Formula  Symmetry  System  measured  Functional  Atomic volume [Å³/atom]
Au2AgGa2  P-3m1  -  -  DFT (r2SCAN)  19
D022 TiAl3  I4/mmm  -  -  DFT-PBEsol  16
LaPdGeN  No. 129  -  -  MACE-MPA-0 (machine-learned potential)  18
Sr3InO  No. 221  -  -  revTPSS  28
B8 AlP  -  -  -  DFT (r2SCAN)  16
LaY3Sb2Se2  Pm  -1.5% biaxial strain in the (100) plane  -  PET-OMAD-S (machine-learned potential)  27
Zr3MoSi2Ge2  Pmm2  -  -  hybrid DFT (HSE06)  18
Rb2LiIrBr6  No. 164  biaxial ε∥ = -1.2%, (11-20) plane  -  DFT (r2SCAN)  30
TiTeSe4  No. 12  -  -  HSE06+D3(BJ)  23
L21 NbRu2Al  -  +0.8% strain applied along the [001] axis  unstrained NbRu2Al (Fm-3m): volume 14.43 Å³/atom (diffraction)  rMS-RPBEl  15
RbLaSnBr6  No. 149  biaxial ε∥ = +2%, (11-20) plane  -  PET-OMat-S (machine-learned potential)  45
La3As2  C2/m  -  -  MACE-MPA-0 (machine-learned potential)  34